AlB₇N₈ (Cmm2)
functional: PBE+D3(BJ)
lattice constant a: 5.187 Å
lattice constant b: 12.94 Å
lattice constant c: 4.479 Å
density: 2.372 g/cm³
mean distance to the nearest neighbour: 1.471 Å
shortest distance from N to its first shell of neighbours: 1.391 Å

simple cubic Sb
functional: PBE+SOC
volume: 30 Å³ per atom
expt.: volume 31.55 Å³/atom (diffraction)

MoN (P6₃/mmc), uniaxial [0001] strain of +1.6%
functional: GGA-PBEsol
remark: doubtful: the average over energy may be far from the value at the Fermi level itself, and can even change the other way
density of states within about 0.2 eV of the Fermi level: 0.386 states/eV per atom

příbramite (CuSbSe₂) (Pnma), ε_biax = -3% in the (010) plane, all other strains zero
functional: HSE06+D3(BJ)
computed band gap: 1.2 eV
expt.: CuSbSe2 (Pnma): optical gap 1.04 eV (taken as an indirect gap, at an unstated temperature, by diffuse reflectance, on a powder)

KSbN2O8 (R-3)
functional: PET-OMat-S (machine-learned potential)
lowest optical phonon at the zone centre (negative if imaginary): -41.18 cm⁻¹

VReS4, sheet, +4.5% uniaxial strain along a shortest lattice vector
functional: LDA
electron affinity: 4.8 eV

Zr₂Ba₂Ge₃O₁₂ (R3̄)
functional: rigid-ion Morse (force field)
remark: without LO-TO splitting
top optical phonon: 875 cm⁻¹

HfS₂, two-dimensional structure
functional: HSE03
computed band gap: 1.9 eV

PbTlI₃ (Pm3̄m), at p = 2 GPa
functional: rVV10
remark: doubtful
mean electron mass: 0.13 electron masses

Sr2ScTaO6 (P4/mmm), on the lattice of Sr2AlTaO6
functional: GGA-PBEsol
computed band gap: 1.1 eV

ZrVS₂Se₂ (P3̄m1), ε_biax = +3% in the (0001) plane, all other strains zero
functional: GGA-PBE
density of states within about 0.2 eV of the Fermi level: 0.523 states/eV per atom
spin polarisation near the Fermi level: 77.41 %
largest spin moment on one atom: 1.415 μB

NiAl2In (P2/m), +2.4% biaxial strain in the (001) plane
functional: GGA-PBE
volume: 18 Å³ per atom